Calculated properties

crystal; space group; case; method; remark; result; experimental value
Ge2Pd2PtTi; P2/m; -; PET-OMAD-S (machine-learned potential); -; compression modulus 161 GPa; -
TaW; Cmmm; -; DFT-r2SCAN; -; compression modulus 256 GPa; -
Al8AsPSb6; Amm2; shear strain of +5.4% between the [001] and [100] directions; DFT-r2SCAN; -; "mean nearest-neighbour (NN) spacing 2.538 Å; d_min(P–first shell) 2.389 Å; distance from P to its farthest first-shell neighbor 2.458 Å"; -
Ba2O6ScTa; P4/mmm; -; MACE-MPA-0 (machine-learned potential); -; formation energy -3.27 eV atom⁻¹; -
AlO6RuSb2; C2/m; external pressure of 3 GPa; DFT-PBEsol; -; average volume per atom 11.4 Å^3/atom; -
Co2FeMn; P4mm; -1% strain applied along the [100] axis; DFT-PBEsol; doubtful; "density of states within about 0.2 eV of the Fermi energy 1.500 states/eV per atom; ⟨vF⟩ 2.626 10⁵ m/s; spin polarization P close to the Fermi level -16.72 %; maximum spin magnetic moment on a single atom 1.460 μ_B; strain energy 0.817 meV per atom; stress along the uniaxial loading direction (positive for tension) -3.594 GPa"; -
zinc-blende AsGa; F-43m; (110) biaxial strain, ε = -1.5%; DFT (LDA); -; minimum optical phonon frequency ω_min at the Γ point (imaginary modes negative) 276.2 cm^-1; -
CdTe2Zn; R3m; shear strain of +2.25% between the [1-100] and [11-20] directions; SevenNet-l3i5 (machine-learned potential); -; "strain energy 0.890 meV per atom; shear stress τ 0.385 GPa"; -
NiPtSi; F-43m; -; vdW-DF2; doubtful: it includes the strain energy of another functional's geometry; formation energy -0.29 eV atom⁻¹; -
O6Si2SnZn; C2/c; -; SCAN; doubtful: it includes the strain energy of another functional's geometry; formation energy -2.39 eV atom⁻¹; -
MoSi6W2; C222; -; MACE-MPA-0 (machine-learned potential); -; average volume per atom 13.4 Å^3/atom; -
NbSe4Ti; Cmmm; -; DFT-PBE; -; N(EF) 0.557 states/eV per atom; -
Ir2Nd2O7 pyrochlore; -; -; DFT-PBE; -; average volume per atom 12.8 Å^3/atom; -
NbWMo5; Fmm2; -0.8% uniaxial strain along [001]; DFT-PBEsol; -; "a-axis length 3.151 Å; b lattice parameter 4.471 Å; lattice parameter c 30.97 Å; crystallographic density Dx 11.52 g/cm^3; mean nearest-neighbour (NN) spacing 2.697 Å; d_min(W–first shell) 2.697 Å"; -
HfTiO4; P21/m; +3.6% uniaxial strain along [010]; DFT-PBEsol; -; "a-axis length 5.608 Å; b lattice parameter 3.459 Å; lattice parameter c 7.122 Å; crystallographic density Dx 7.480 g/cm^3; mean nearest-neighbour (NN) spacing 1.957 Å; d_min(Hf–first shell) 2.037 Å"; unstrained HfTiO4 (Pbcn): density 7.21 g/cm³
Hg2SSe; P3m1; +2.4% (0001) biaxial strain, out-of-plane dimension fixed; DFT (LDA); -; minimum optical phonon frequency ω_min at the Γ point (imaginary modes negative) 23.30 cm^-1; -
α-Co; P63/mmc; -1% strain applied along the [0001] axis; DFT-PBEsol; -; average volume per atom 10.3 Å^3/atom; unstrained Co (P63/mmc): volume 11.07 Å³/atom (diffraction)
C7GePb2Si6; P3m1; -; DFT-PBEsol; -; density of states within about 0.4 eV of the Fermi energy 0.132 states/eV per atom; -
Al3As2BiO12; C2; -; SevenNet-l3i5 (machine-learned potential); -; average volume per atom 15.2 Å^3/atom; -
Al3N8V3; P-6; -; DFT-r2SCAN; doubtful: the gap is so narrow that the bands may be crossed or inverted; computed E_gap 0.11 eV; -
KLiSnN2; P-4m2; -0.5% biaxial strain in the (100) plane; PET-OMat-S (machine-learned potential); -; minimum optical phonon frequency ω_min at the Γ point (imaginary modes negative) 88.22 cm^-1; -
Ge4SSe3; P-1; -; rev-vdW-DF2; -; formation energy -0.29 eV atom⁻¹; -
Co21Mn2Ti5; P-3m1; -; DFT-PBE; -; average volume per atom 11.3 Å^3/atom; -
NbSnC2; P-3m1; -; PET-OMAD-S (machine-learned potential); -; "C44 69.53 GPa; polycrystalline Poisson's ratio ν (Hill average) 0.304; aggregate compressional wave velocity VP 5.657 km/s; speed of sound (shear waves, polycrystal) 3.001 km/s; Debye temperature ΘD from the average sound velocity 410.5 K"; -
MgO3Ti; C2/m; -; DFT-PBEsol; -; "speed of sound (shear waves, polycrystal) 4.205 km/s; Debye temperature ΘD from the average sound velocity 641.3 K"; "MgO3Ti (R-3): Debye temperature 687 K (from elastic constants, from the density and sound velocities measured by Liebermann); MgO3Ti (ilmenite structure, R-3): transverse speed of sound 4.49 km/s (polycrystal)"
Hg2Li4NiSn; R3m; -0.8% strain applied along the [0001] axis; DFT-PBEsol; -; average volume per atom 16.0 Å^3/atom; -
AlInN4Sc2; Pmm2; (001) biaxial strain, ε = -1.6%; DFT-PBEsol; -; "a-axis length 3.088 Å; b lattice parameter 4.400 Å; lattice parameter c 6.281 Å; crystallographic density Dx 5.598 g/cm^3; mean nearest-neighbour (NN) spacing 2.151 Å; d_min(N–first shell) 2.106 Å"; -
half-Heusler PdSbSc; -; -; GW (G0W0@PBE); -; computed E_gap 0.47 eV; band gap 0.23 eV
LaNb2O8Y; C2; (010) biaxial strain, ε = +3%; DFT-PBEsol; -; computed E_gap 3.49 eV; -
Cd4MgSe2Te3; I-4m2; -; PET-MAD-S 1.6 (machine-learned potential); -; "C44 20.02 GPa; polycrystalline Poisson's ratio ν (Hill average) 0.349; aggregate compressional wave velocity VP 3.360 km/s; speed of sound (shear waves, polycrystal) 1.616 km/s; Debye temperature ΘD from the average sound velocity 170.5 K"; -
monoclinic HfO2; P21/c; +1% biaxial strain in the (010) plane; DFT-PBEsol; -; "a-axis length 5.150 Å; b lattice parameter 5.131 Å; lattice parameter c 5.318 Å; crystallographic density Dx 10.09 g/cm^3; mean nearest-neighbour (NN) spacing 2.072 Å; d_min(O–first shell) 2.037 Å"; "HfO2 (P21/c): a = 5.116, b = 5.172, c = 5.295 Å (on the paper's own axes); unstrained HfO2 (monoclinic, baddeleyite type, P21/c): density 10.108 g/cm³ (298 K, X-ray density)"
C10Ge7SiSn2; C2; shear strain of +1.5% between the [100] and [001] directions; DFT-PBE; -; "harmonic mean of the directional hole effective masses 0.368 m_e; strain energy 1.527 meV per atom; shear stress τ 2.535 GPa"; -